DFT results

PET-OMAD-S+D3(BJ) (machine-learned potential) gives Al2Te5 in P-1 a volume of 28.6 Å³ per atom.

GGA-PBEsol gives Ru5GeSi4 in P4/mmm a bulk modulus of 269 GPa.

r²SCAN gives Te substituting for Sb in chalcopyrite ZnGeSb2 in I-42d (1 in 16) a lattice constant a of 6.151 Å, a lattice constant c of 12.18 Å, a mean distance from the doped site to its 4 nearest neighbours of 2.737 Å and a change in volume per atom of 1.153 %.

HSEsol gives In substituting for Sn in ZnSnBi2 in I-42d (1 in 8) a density of states within about 0.4 eV of the Fermi level of 0.148 states/eV per atom.

mTASK predicts that a neutral vacancy on the scandium sublattice in ScSbO4 in C2/c, no. 15 (24-atom host supercell) has a net spin moment of the cell of 3 μB and a largest spin moment on one atom of 0.696 μB.

HSE gives NaLiO2 in P63/mmc, no. 194 a lattice constant a of 3.283 Å, a lattice constant c of 8.683 Å, a density of 2.537 g/cm³, a mean distance to the nearest neighbour of 1.845 Å and a shortest distance between two atoms of 1.486 Å.

BEEF-vdW predicts that a lead dopant on a germanium site (next to 2 Ge, 4 Mo and 5 Ti) in Ti4Mo2Ge5 in C2/c, no. 15 (on 1 of 20 sublattice sites) (remark: doubtful: it includes the strain energy of another functional's geometry) has a substitution energy of 2.28 eV.

r²SCAN gives Ga5PAs3Sb in R3m, no. 160 a lattice constant a of 4.046 Å and a lattice constant c of 49.55 Å.

r²SCAN predicts that a neutral Te vacancy (site 4 of 5) in Pt5SSe4Te5 in P3m1 (45-atom cell) has a density of states within about 0.4 eV of the Fermi level of 0.335 states/eV per atom.

mBEEF gives a copper dopant on an indium site in InSiTe3 in P-31m, no. 162 (on 1 of 6 sublattice sites) (remark: doubtful: it includes the strain energy of another functional's geometry) a substitution energy of 1.83 eV.

r²SCAN predicts that MnAlGe in Pnma, no. 62 has a volume of 12.8 Å³ per atom. When MnAlGe (P4/nmm) is measured, the volume is 15.15 Å³/atom (diffraction).

LDA+U predicts that Pd substituting for Zn (site 3 of 3) in 6H-ZnS in P63mc (1 in 18) (remark: doubtful: the moment doesn't fit the electron count, so bands are partly filled on this k-mesh) has a net spin moment of the cell of 1.681 μB and a largest spin moment on one atom of 0.702 μB.

HSE predicts that the (111) surface of Co6BSn2 in Fm-3m (17.2 Å film) has a density of states within about 0.2 eV of the Fermi level of 0.172 states/eV per atom, a spin polarisation near the Fermi level of 12.01 % and a largest spin moment on one atom of 1.922 μB.

HSE gives a niobium dopant on an indium site in Bi2Te3-type In2Te3 (on 1 of 14 sublattice sites) a density of states within about 0.4 eV of the Fermi level of 0.173 states/eV per atom.

r2SCAN+SOC predicts that the (010) surface of InGaP2 in Cm (10.0 Å film) has an electron affinity of 4.13 eV.

DFT-LDA gives Ca3PBr2Cl in P4/mmm, no. 123 an energy of formation of -2.09 eV per atom.

B3LYP predicts that a sulfur dopant on an oxygen site in double perovskite Ba2MgMoO6 (on 1 of 24 sublattice sites) has a theoretical widest gap near the Fermi level of 3.015 eV and a theoretical gap between filled and empty levels of 3.015 eV. In experiments on undoped Ba2MgMoO6 (Fm-3m), the band gap is 2.7 eV (powder, diffuse reflectance).

BEEF-vdW predicts that the (110) surface of Gd2AgZn in P4/mmm (7.6 Å film) (remark: doubtful: it includes the strain energy of another functional's geometry) has a surface energy of 0.98 J/m².

r2SCAN+rVV10 predicts that the neutral lithium interstitial in Tl2SnO3 in Pnma, no. 62 (48-atom host supercell) has a theoretical widest gap near the Fermi level of 1.446 eV and a theoretical gap between filled and empty levels of 0.000 eV.

SOGGA predicts that the (100) face of TaNb2Si2 in P4/mbm, no. 127 (film 13.4 angstroms in thickness) (remark: doubtful: it includes the strain energy of another functional's geometry) has a surface energy of 2.87 J/m².

HISS+SOC gives the (001) face of AgS2 in Pa-3, no. 205 (film 6.1 angstroms in thickness) a work function of 5.89 eV.

HSE predicts that the (100) face of Ba5SSe4 in Immm, no. 71 (film 4.6 angstroms in thickness) has a theoretical band gap of 3.18 eV.

GGA-PBEsol gives the (100) face of CaAl2Te4 in P4/nbm, no. 125 (film 4.0 angstroms in thickness) an electron affinity of 3.47 eV.

HSE gives a barium dopant on a lanthanum site in La2Au3GaAl4 in C222, no. 21 (on 1 of 6 sublattice sites) (remark: doubtful: it includes the strain energy of another functional's geometry) a substitution energy of 1.42 eV.

r²SCAN predicts that a magnesium dopant on a silver site (6-fold site) in LaAg5 in P6/mmm, no. 191 (on 1 of 30 sublattice sites) has a density of states within about 0.4 eV of the Fermi level of 0.598 states/eV per atom.

r²SCAN gives the (100) face of Ni3Al2 in Fdd2, no. 43 (film 8.4 angstroms in thickness) a surface energy of 2.08 J/m².

HSE gives Mg2GeSnN4 in I-4 a theoretical band gap of 3.04 eV.

SevenNet-l3i5+D3(BJ) (machine-learned potential) gives Ce2SeF4 in R-3m, no. 166 a volume of 16.0 Å³ per atom.

r2SCAN+D4 gives Bi substituting for Cd (site 1 of 2) in Cd3ZnO4 in Pmn21 (1 in 12) a theoretical widest gap near the Fermi level of 1.032 eV and a theoretical gap between filled and empty levels of 0.000 eV. When undoped Cd3ZnO4 (alloy, Fm-3m) is measured, the optical gap is 2.8 eV.

PET-MAD-S 1.6 (machine-learned potential) predicts that PdCuSn in I4/mmm, no. 139 has a lowest optical phonon at the zone centre (negative if imaginary) of 75.17 cm⁻¹.

HSE12s gives the (101) face of CoPt in P4/nmm, no. 129 (film 10.0 angstroms in thickness) a work function of 4.61 eV.

DFT-LDA gives the (001) surface of TlFeBr4 in Pnna (15.2 Å film) (remark: not the ground state) a largest spin moment on one atom of 3.561 μB.